Calculated properties

orthorhombic ZrTiSi2 in Pmc21 by DFT-LDA -> average DOS within approximately ±0.2 eV of the Fermi level 0.298 states/eV per atom
rock-salt BaO (110) surface, t_film = 7.8 Å by AM05 -> ionisation energy 2.08 eV [experiment: BaO (Fm-3m): ionisation energy 5 eV (photoemission threshold)]
trigonal W2S3Se in P3m1, neutral F interstitial, periodic cell with 24 atoms by PBE+rVV10L -> computed largest gap near E_F 0.650 eV, computed energy separation between the highest filled and lowest empty states 0.000 eV
monoclinic Hf2TiVO8 in P2/m by DFT (PBEsol) (remark: doubtful) -> average DOS within approximately ±0.4 eV of the Fermi level 0.232 states/eV per atom, DOS spin polarization near E_F 97.37 %
WC-type NbN (11-20) surface, t_film = 4.4 Å by DFT (PBEsol) -> average DOS within approximately ±0.2 eV of the Fermi level 0.791 states/eV per atom
orthorhombic TiGeO4 (010) surface in Cmmm, t_film = 13.0 Å by vdW-DF2 (remark: doubtful: it includes the strain energy of another functional's geometry) -> γ_surf 0.83 J/m²
CoWP in Pnma by DFT (PBEsol) (remark: doubtful: it includes the strain energy of another functional's geometry) -> formation energy per atom -0.54 eV per atom
HfO2 in P42/nmc, (100) surface, 7.1 Å film by PBE0@PBE -> computed smallest valence-to-conduction band gap at the same k-point 6.337 eV [experiment: bulk HfO2 (phase not stated): smallest direct gap 5.9 eV]
CuPt-ordered InGaAs2 (11-20) surface in R3m, t_film = 8.3 Å by hybrid DFT (HSE06) -> computed smallest valence-to-conduction band gap at the same k-point 1.717 eV [experiment: Ga0.5In0.5As (alloy, F-43m): band gap 0.72 eV (polycrystal, 300 K, direct, n = 5e16 to 2.5e18 cm-3, photoconductivity)]
monoclinic InSb3Te6 in Cm, ultrathin sheet, number of layers: 1 by PET-OMat-S (machine-learned potential) (remark: doubtful: it includes the strain energy of another functional's geometry) -> formation energy per atom -0.15 eV per atom
B20 RuSi by hybrid DFT (HSE06) -> computed largest gap near E_F 0.892 eV, computed energy separation between the highest filled and lowest empty states 0.892 eV [experiment: band gap 0.31 eV (activated resistivity)]
rhombohedral Al3InSbAs3 in R3m by DFT (PBE) -> formation energy per atom -0.32 eV per atom